## hexagonal Mo (No. 191)
SCAN results
mean atomic volume: 15.9 Å³/atom
observed: Mo (Im-3m): volume 15.57 Å³/atom (diffraction)

## Sr2Bi2O2Se3 (C2/m), at 6 GPa
DFT-PBEsol results
mean atomic volume: 21.7 Å³/atom
observed: Sr2Bi2O2Se3 (P21/c) at ambient pressure: volume 24.33 Å³/atom (295 K, diffraction)

## CaSiP2O8 (C2/c)
DFT-PBEsol results
mean atomic volume: 11.0 Å³/atom

## tetragonal Ir3Co4Rh (No. 99), pressure: 3 GPa
SevenNet-0 (machine-learned potential) results
mean atomic volume: 12.4 Å³/atom

## monoclinic Si7C (No. 6)
DFT-r2SCAN results
mean atomic volume: 17.3 Å³/atom

## trirutile MgBi2O6
SOGGA results
mean atomic volume: 12.8 Å³/atom

## monoclinic HAlSeO5 (No. 15)
DFT-PBEsol results
mean atomic volume: 10.5 Å³/atom

## pyrite-type MgTe2
DFT-PBEsol results
mean atomic volume: 28.6 Å³/atom
observed: volume 28.89 Å³/atom (diffraction)